r²SCAN run on Ta5Cr4Ni in P4/mmm finished: mass density = 13.34 g/cm3, nearest-neighbor distance averaged over all atoms = 2.651 angstrom, unit-cell parameter a = 3.096 angstrom, c-axis lattice parameter = 15.21 angstrom, average Cr-site bond length (8 nearest neighbors) = 2.665 angstrom
MACE-MPA-0 (machine-learned potential) run on MnFeCo2Pb2 in Pmc2_1 finished: enthalpy of formation = 0.41 eV/atom
HSE06+D3 run on SnW2O8 in P-3m1 finished: calculated band gap = 5.77 eV
PBEsol run on Mn3B4 in Immm finished: volume = 7.7 Å^3/atom; vs measured: volume = 8.24 Å³/atom (diffraction)
vdW-DF2 run on HfPtNi4 in F-43m, +3.38% shear strain between [001] and [110] finished: electronic density of states near the Fermi level (within about 0.2 eV) = 0.976 states/eV per atom
GW (G0W0@PBEsol) run on Sc2VAsO8 in Amm2, +1.5% biaxial strain in the (001) plane finished: calculated band gap = 5.63 eV
r²SCAN run on Ba2HgSbBi in Cmc2_1, +0.75% biaxial strain parallel to (001) finished: unit-cell parameter a = 5.024 angstrom, lattice parameter b = 18.84 angstrom, c-axis lattice parameter = 8.310 angstrom, mass density = 6.807 g/cm3, nearest-neighbor distance averaged over all atoms = 3.220 angstrom, minimum first-shell distance around Ba = 3.458 angstrom
LAK run on ordered Mg0.125Zn0.875O in P3m1 finished: directionally averaged hole effective mass (harmonic mean) = 0.743 mₑ
HSE06 run on PdP2F12 in P-1, with the lattice vectors of PdAs2F12 finished: calculated minimum direct band gap = 2.995 eV
r²SCAN run on orthorhombic NiGe, [001] axis strained uniaxially by -1.5% finished: longest Ni bond length in the first coordination shell = 2.782 angstrom, mean lateral strain ε_lat = 0.451 %
PBEsol run on CrPt4 in P-1, -3.6% biaxial strain in the (100) plane finished: net spin moment = 0.00 Bohr magnetons per atom
r²SCAN+D3(BJ) run on Pt2S3Te in C2/m finished: electronic density of states near the Fermi level (within about 0.4 eV) = 0.137 states/eV per atom, energy relative to the Pm ordering = 1.974 meV/atom